2H-SnS2 (space group P-3m1, #164) (-1% [1-100] uniaxial strain) was studied in PBE+D3(BJ), where its average lateral strain equals 0.292 %.
Within PBEsol, Fe2Co3Pd3 (space group R-3m, #166) (in the unit cell of Fe2Co3Ni3) is found to have a magnetization M of 1.41 Bohr magnetons per atom.
ordered Cd0.25Hg0.25Zn0.5S (space group P3m1, #156) (ε_biax = +2% in the (0001) plane) was studied in PBEsol+D3(BJ), where its CBM effective mass equals 0.12 mₑ.
Within MACE-MPA-0 (machine-learned potential), Ru2CoNiSi8 (space group R3m, #160) (remark: without LO-TO splitting) is found to have a top zone-centre optical mode of 359 cm⁻¹.
Ag2AlGaTe4 (space group I-4) was studied in PBE, where its volume equals 31.5 Å³/atom.
Within r²SCAN, TaO2 (space group I4_1/amd, #141) (in the unit cell of TiO2) is found to have a calculated electronic band gap of 0.00 eV. Experimentally, TaO2 (P42/mnm) has a band gap of 0.3 eV (film, spectroscopic ellipsometry).
Within HSE06, a free-standing 2D crystal of GeI2 (in the unit cell of SnI2) is found to have an ionization potential (IP) of 6.85 eV.
Y2ScAlO6 (space group P-6m2, #187) was studied in GW (G0W0 from PBEsol), where its calculated electronic band gap equals 5.54 eV.